{"compound": "tungstenite (S2W)", "space_group": "P63/mmc", "system": "start: r²SCAN", "method": "GW (G₀W₀@r2SCAN)", "calculated band gap [eV]": 1.56, "experiment": "band gap = 1.4 eV (indirect, bulk)"}
{"compound": "BaF7GaMn", "space_group": "C2/c", "method": "DFT (r2SCAN)", "bulk modulus [GPa]": 71}
{"compound": "Rb3FeO3", "space_group": "C2/m", "method": "r2SCAN+U", "bulk modulus [GPa]": 39}
{"compound": "Hf5TaC4", "space_group": "C2/m", "system": "dilute F solute", "method": "DFT (LDA)", "heat of solution of F on C's site [eV]": -3.95, "heat of solution of F on C's site at saturation [eV]": 1.04, "change of volume by one atom of F on C's site [Å³]": 2.5}
{"compound": "Al4C5Hf2", "space_group": "R-3m", "method": "DFT (PBEsol)", "formation energy [eV/atom]": -0.41}
{"compound": "GeOSm(10-17) slab", "space_group": "R-3m", "method": "DFT (r2SCAN)", "remark": "may be polar", "surface energy [J/m2]": 0.96}
{"compound": "ScSb3Te6", "space_group": "R-3m", "system": "N on Te's site", "method": "a hydrogen-like model (on r2SCAN+rVV10's band mass)", "remark": "a hydrogen-like estimate", "defect's acceptor level, above the valence-band top [eV]": 0.00, "defect's deepest level, from the nearer band edge [eV]": 0.00}
{"compound": "hexagonal Si3Ti5", "method": "DFT (PBEsol)", "volume [Å³/atom]": 15.0, "experiment": "volume = 15.57 Å³/atom (diffraction)"}
{"compound": "AsSbSe3", "space_group": "Pnma", "method": "r2SCAN+rVV10", "density [g/cm³]": 5.46, "energy above competing phases [meV/atom]": 25, "cohesive energy [eV/atom]": 2.98}
{"compound": "BaNbO6PrSr", "space_group": "P-1", "method": "hybrid DFT (HSE06)", "volume [Å³/atom]": 15.4}
{"compound": "Ba16Sc7ZrMo8O48", "space_group": "I4/mmm", "method": "r2SCAN+U", "bulk modulus [GPa]": 158}
{"compound": "MoO2(NO3)2", "space_group": "P21/c", "method": "r2SCAN+rVV10", "volume [Å³/atom]": 13.2}